Calculated properties

monoclinic Ge$_6$PtS$_2$Se$_5$ (C2/m, no. 12) by PBEsol -> ΔH$_f$ -0.2 eV/atom
hexagonal KCdCO$_3$H (P$\bar{6}$m2, no. 187) by r2SCAN -> ΔH$_f$ -1.3 eV/atom
cubic AgLaNi$_4$ (F$\bar{4}$3m, no. 216) by OFR2 -> ΔH$_f$ -0.2 eV/atom
monoclinic AsPTe$_3$ (C2/m, no. 12) by optB86b-vdW -> ΔH$_f$ 0.1 eV/atom
PbHgS2 (P3m1) by SCAN -> ΔH$_f$ -0.4 eV/atom
hexagonal NbNi$_3$ (P6$_3$/mmc, no. 194) by RPA@r²SCAN -> ΔH$_f$ -0.3 eV/atom [expt.: NbNi3 (Pmmn): formation enthalpy -127.2 kJ/mol (powder, calorimetry)]
monoclinic FeNb$_2$S$_6$ (Cm, no. 8), Cm site ordering, fraction of unlike pairs = 56% by r²SCAN+rVV10 -> ΔH$_f$ -1.0 eV/atom
trigonal Nb$_3$S$_5$Se (P3m1, no. 156) by r²SCAN+D3(BJ) -> ΔH$_f$ -1.2 eV/atom